{"formula": "Ba2CuNiGe6", "sg": "Amm2", "case": "at 2 GPa", "xc": "HSE06", "density of states within about 0.2 eV of the Fermi energy [states/eV per atom]": 0.270}
{"formula": "CIN", "sg": "R3m", "case": "at 1 GPa", "lab value": "CIN (R3m) at ambient pressure: highest zone-centre phonon 2172 cm⁻¹ (78 K, Raman)", "xc": "LDA", "remark": "without LO-TO splitting", "maximum zone-center phonon frequency (no LO-TO splitting) [cm⁻¹]": 2158}
{"formula": "HfTaTi2N2", "sg": "Pm", "xc": "HSE06", "computed energy band gap [eV]": 0.00}
{"formula": "TiTaCoAl5", "sg": "P4/mmm, no. 123", "xc": "AM05", "remark": "not the ground state", "density of states within about 0.2 eV of the Fermi energy [states/eV per atom]": 0.837, "spin polarization P close to the Fermi level [%]": -9.38, "max. atomic spin moment ms [μ_B]": 1.205}
{"formula": "Al2Se5", "sg": "I4/m, no. 87", "xc": "PET-MAD-S 1.6 (machine-learned potential)", "heat of formation [eV per atom]": -0.67}
{"formula": "Hf2N (dihafnium nitride)", "sg": "R-3m, no. 166", "xc": "r²SCAN", "average volume per atom [A^3/atom]": 15.5}
{"formula": "Ag2ZnSnS4 (silver zinc tin sulfide)", "sg": "Pc, no. 7", "case": "biaxially strained by +0.75% in the (001) plane", "xc": "HISS+SOC", "computed energy band gap [eV]": 2.42}
{"formula": "MnCo2", "sg": "Fd-3m, no. 227", "xc": "LDA", "density of states within about 0.2 eV of the Fermi energy [states/eV per atom]": 1.443, "spin polarization P close to the Fermi level [%]": -10.06, "max. atomic spin moment ms [μ_B]": 3.078}
{"formula": "RbAuSe2", "sg": "P4/mbm, no. 127", "xc": "DD-r2SCANH", "computed energy band gap [eV]": 2.03}
{"formula": "CuCrO2 (cuprous chromite)", "sg": "Cmcm, no. 63", "case": "under 4.5 GPa pressure", "xc": "GGA-PBEsol", "total magnetic moment per atom [μ_B/atom]": 0.00}
{"formula": "Nb5Si", "sg": "Cmmm, no. 65", "case": "lattice fixed to that of Nb5Ga", "xc": "GGA-PBEsol", "computed energy band gap [eV]": 0.00}
{"formula": "CaPdF6", "sg": "Fm-3m, no. 225", "xc": "GGA-PBEsol", "remark": "doubtful", "directionally averaged hole effective mass (harmonic mean) [m0]": 4.413}